Calculated properties

PBE predicts that SnSi3C4 in P-43m has a volume per atom of 11.8 A^3/atom.

PBE+U predicts that trigonal Sr<sub>3</sub>MnTa<sub>2</sub>O<sub>9</sub> in P-3m1 has a volume per atom of 13.7 A^3/atom.

PBEsol gives In6PAs3Sb2 in Cm a volume per atom of 24.4 A^3/atom.

PET-OMAD-S (machine-learned potential) predicts that Hg2Zn2Se3Te in Pm has a volume per atom of 26.8 A^3/atom.

PET-OMat-S (machine-learned potential) predicts that TaNb2N3 in C2/m (at 15 GPa) has a volume per atom of 10.5 A^3/atom.

PW91 gives orthorhombic WV<sub>3</sub>O<sub>8</sub> in Pmmm a volume per atom of 10.4 A^3/atom.

BLYP predicts that cubic Na<sub>2</sub>MoO<sub>4</sub> (sodium molybdate) in Fd-3m (+2% biaxial strain in the (001) plane) has a volume per atom of 14.8 A^3/atom. As measured, unstrained Na2MoO4 (Fd-3m) has a volume of 13.50 Å³/atom (298 K, diffraction).

LAK predicts that cubic TiAl<sub>3</sub>N<sub>4</sub> in P-43m has a volume per atom of 11.1 A^3/atom.

r²SCAN gives hexagonal HfMoN<sub>2</sub> in P-6m2 a volume per atom of 10.7 A^3/atom.

PET-OMAD-S (machine-learned potential) predicts that rhombohedral Zr<sub>3</sub>Si<sub>3</sub>N<sub>8</sub> in R-3m has a volume per atom of 10.8 A^3/atom.

WC gives trigonal ordered Ga<sub>0.5</sub>Al<sub>0.5</sub>Sb in P3m1 a volume per atom of 29.4 A^3/atom.

MACE-MPA-0 (machine-learned potential) gives orthorhombic YInAl<sub>2</sub>N<sub>4</sub> in Pmmm a volume per atom of 11.6 A^3/atom.

PBE gives ferroelectric orthorhombic hafnia a volume per atom of 11.2 A^3/atom. In experiments on HfO2 (P21/c), the volume is 11.53 Å³/atom (diffraction).

SevenNet-l3i5 (machine-learned potential) gives hexagonal tungsten disilicide in P6<sub>2</sub>22 a volume per atom of 13.7 A^3/atom. When WSi2 (I4/mmm) is measured, the volume is 13.48 Å³/atom (diffraction).

PBEsol predicts that monoclinic Ti<sub>3</sub>Mo<sub>3</sub>Si<sub>5</sub> in Cm (at 3 GPa) has a volume per atom of 15.1 A^3/atom.

PBE predicts that vacancy-ordered double perovskite Cs2GeCl6 in Fm-3m has a volume per atom of 32.9 A^3/atom. In the lab, it shows a volume of 29.56 Å³/atom (diffraction).